{"formula": "HfS3", "sg": "P21/m", "xc": "PBE+D3(BJ)", "calculated direct band gap [eV]": 1.145, "measured": "HfS3 (monoclinic ZrSe3-type, P21/m): smallest direct gap = 2.3 eV (nanostructure, UV-vis-NIR absorption)"}
{"formula": "rhombohedral ordered KCl0.5Br0.5", "sg": "R-3m", "case": "(0001)-plane biaxial strain: -0.5%", "xc": "HSE06@PBE", "calculated direct band gap [eV]": 5.707}
{"formula": "LaCuNCl", "sg": "R3m", "case": "at 3 GPa", "xc": "DFT (PBE)", "calculated direct band gap [eV]": 2.194}
{"formula": "tetragonal LaYGa2O6", "sg": "P4/mmm", "xc": "GW (G0W0 from PBEsol)", "calculated direct band gap [eV]": 4.938}
{"formula": "hexagonal MgFBr", "sg": "P6_3/mmc", "case": "-1.2% [1-100] uniaxial strain", "xc": "hybrid DFT (HSE06)", "calculated direct band gap [eV]": 5.170}
{"formula": "As2S3", "sg": "P-1", "case": "-0.75% uniaxial strain along [100]", "xc": "HSE06@PBE", "calculated direct band gap [eV]": 2.661, "measured": "unstrained As2S3 (phase not stated): smallest direct gap = 2.9 eV (single crystal, optical absorption and reflectivity)"}
{"formula": "WMoS2Se2", "sg": "P3m1", "case": "-1.2% biaxial strain in the (0001) plane", "xc": "HSE06@PBE", "calculated direct band gap [eV]": 2.268, "measured": "WMoS2Se2 (alloy, P63/mmc): optical gap = 1.74 eV (nanostructure, UV-Vis absorbance)"}
{"formula": "trigonal ordered Mg0.5Cd0.5S", "sg": "P3m1", "xc": "DFT (PBE)", "calculated direct band gap [eV]": 1.920}
{"formula": "GeSSe", "case": "sheet, on the lattice of SnSSe", "xc": "hybrid DFT (HSE06)", "calculated direct band gap [eV]": 1.481}
{"formula": "rhombohedral Ga2AlB3N6", "sg": "R3", "case": "P = 3 GPa", "xc": "rev-vdW-DF2", "calculated direct band gap [eV]": 1.687}
{"formula": "Pb4Sn2Ta2O13", "sg": "Imm2", "xc": "DFT (PBEsol)", "calculated direct band gap [eV]": 1.849}
{"formula": "Ga3B3N4As2", "sg": "P-6m2", "case": "on the lattice of Ga3B3N4P2", "xc": "DFT-LDA", "remark": "doubtful: the gap is so narrow that the bands may be crossed or inverted", "calculated direct band gap [eV]": 0.249}
{"formula": "Cd2HgTe3", "sg": "P3m1", "xc": "B3LYP", "calculated direct band gap [eV]": 1.211}
{"formula": "rhombohedral ordered In0.75Ga0.25As", "sg": "R3m", "case": "(0001)-plane biaxial strain: +0.8%", "xc": "hybrid DFT (HSE06)", "calculated direct band gap [eV]": 0.318, "measured": "unstrained In0.75Ga0.25As (alloy, F-43m): band gap = 0.57 eV (13 K, photoluminescence)"}
{"formula": "beta-Ga2O3", "sg": "C2/m", "case": "+3% uniaxial strain along [010]", "xc": "HSE06@PBE", "calculated direct band gap [eV]": 3.512, "measured": "unstrained Ga2O3 (β, C2/m): smallest direct gap = 4.9 eV (ARPES)"}
{"formula": "CoOCl", "case": "two-dimensional structure", "xc": "PBE+U", "calculated direct band gap [eV]": 1.588}